DFT (r2SCAN) run on Gd2Mo4O15 (space group P-1) finished: volume = 15.2 Å³/atom [expt.: volume 15.09 Å³/atom (296 K, diffraction)]
r²SCAN+rVV10 with HSE06 band edges run on orthorhombic germanium disulfide (space group Fdd2), As(Ge) center, Wyckoff 8a (0, 0, 0), at the chemical potential limit that most favors the defect finished: formation energy with Fermi level in mid gap = 0.93 eV
DFT (r2SCAN) run on HoCrB₄ (100) (space group Pbam), terminated by B (out of HoCrB₂), with B, HoCrB (out of HoCrB₂) and B beneath finished: work function = 4.44 eV
r²SCAN+rVV10 run on LaI₃ (lanthanum iodide) (space group Cmcm), (001) facet, I-terminated, with LaI beneath finished: surface energy = 0.21 J/m2
r²SCAN with HSE06 band edges run on BaAl4O7 (space group Pnma), F on O's site, site 4c at 0.34 0.25 0.71, in the growth that favours it most (remark: further charges may be stable) finished: formation energy with Fermi level at valence band top (charge +1) = -3.65 eV, formation energy with Fermi level at valence band top (charge -1) = 7.05 eV
r²SCAN with HSE06 band edges run on orthorhombic lanthanum rhodate, F(O) center, Wyckoff position 8d at (0.2, 0.55, 0.7) (remark: further charges may be stable) finished: zero phonon line (hole capture at charge 0) = 1.58 eV, relaxation energy (hole capture at charge 0) = 0.32 eV, mean phonon energy (hole capture at charge 0) = 45 meV, lower bound on the Huang Rhys factor (hole capture at charge 0) = 7.2, classical barrier to nonradiative capture (hole capture at charge 0) = 1.21 eV, emission peak if radiative (hole capture at charge 0) = 1.25 eV
DFT (r2SCAN) run on wurtzite-stannite Cu₂CdSiS₄ finished: volume = 19.1 Å³/atom [expt.: volume 19.24 Å³/atom (diffraction)]
r²SCAN with HSE06 band edges run on Sr3InRhO6 (space group R-3c), La on Sr's site (remark: further charges may be stable) finished: emission width at 300 K (hole capture at charge 0) = 0.68 eV
DFT (r2SCAN) run on CdBeS₂ (110) (space group I4̄2d), S-terminated, with CdBe beneath finished: outer atoms move out from slab middle (S) = 0.08 Å
DFT (r2SCAN) run on Sc3SeS2 (space group Immm), (010) surface, ending in Sc3SeS2 over Sc3SeS2 finished: tensile surface stress averaged over directions = 2.5 N/m
hybrid DFT (HSE06) run on hafnon (hafnium silicate), P(Si)-Hᵢ (remark: some electrons of P_Si–H_i(-4) may be the host's own; the host may rearrange around P_Si–H_i(-6); some electrons of P_Si–H_i(-6) may be the host's own; P_Si–H_i(-6) may not be converged) finished: transition level above valence band (-4/-6) = 6.90 eV, transition level below conduction band (-4/-6) = 0.34 eV
DFT (r2SCAN) run on Sr2CdZnO2Se2 (space group P3m1), Cd and Zn on each other's sites, charge: 0 finished: energy to exchange two nearby atoms = -0.01 eV
DFT (r2SCAN) run on CdZn₂O₃ (010) (space group Cc), CdZnO-terminated, with O beneath finished: tensile surface stress averaged over directions = -0.6 N/m
DFT (r2SCAN) run on Co₃CdN (110) (space group Pm3̄m), CoCdN-terminated, with 2 Co beneath finished: work function = 3.84 eV
r²SCAN with HSE06 band edges run on Cd4ZnS5 (space group R3m), Al on Zn's site, in the growth that favours it most finished: formation energy with Fermi level in mid gap = -0.57 eV
DFT (r2SCAN) run on CaZn₂P₂ (101̄1) (space group P3̄m1), Zn-terminated, with P beneath finished: outer atoms move out from slab middle (Zn) = -0.50 Å
DFT (r2SCAN) run on Bi₂O₂Te₀.₈₇₅Se₀.₁₂₅ (space group I4/mmm), random-alloy phase finished: volume = 20.2 Å³/atom
r²SCAN with HSE06 band edges run on La₃CuO₂S₃ (space group Pnma), Mg(Cu) center, Δμ at the growth limit of lowest defect ΔHf finished: formation energy with Fermi level at valence band top (charge +1) = 0.07 eV, formation energy with Fermi level at valence band top (charge 0) = 1.87 eV
hybrid DFT (HSE06) run on tetragonal tin monoxide (space group P4/nmm), V(O)-mediated S(O) diffusion, charge state 0 (remark: The lowest form's or the saddle's largest moves, in the smaller cell and then in HSE06, add up to over 0.8 Å, so HSE06's value is less sure) finished: migration barrier (within the (0 0 1) plane) = 1.32 eV, top of the highest hop in which the guest moves = 0.90 eV
DFT (r2SCAN) run on ZrTi₇N₈ (space group Fm3̄m), Ti/Zr site exchange, charge: 0 finished: energy to exchange two nearby atoms = -0.15 eV
r²SCAN with HSE06 band edges run on Ba3SrO4 (space group Cmmm), F on O's site, site 4i at 0 0.26 0 (remark: further charges may be stable) finished: transition level above valence band (+1/0) = 3.40 eV, transition level below conduction band (+1/0) = 0.00 eV
r²SCAN with HSE06 band edges run on GaAlP₂ (space group P4̄m2), Ni(Ga) center finished: unpaired electrons (charge +1) = 0.00, unpaired electrons (charge 0) = 3, unpaired electrons (charge -1) = 2, unpaired electrons (charge -2) = 1
DFT (r2SCAN) run on Mn₂FeSi (111) (space group F4̄3m), Mn-terminated, with Si beneath and, on the other side, Mn-terminated, with Fe beneath finished: mean surface energy = 2.29 J/m², mean tensile surface stress averaged over directions = 1.2 N/m
r²SCAN with HSE06 band edges run on tetragonal barium peroxide (space group I4/mmm), F(O) center, reservoirs: phases into which the host would decompose (remark: further charges may be stable) finished: formation energy with Fermi level at valence band top (charge 0) = 1.55 eV, formation energy with Fermi level at valence band top (charge -1) = 2.98 eV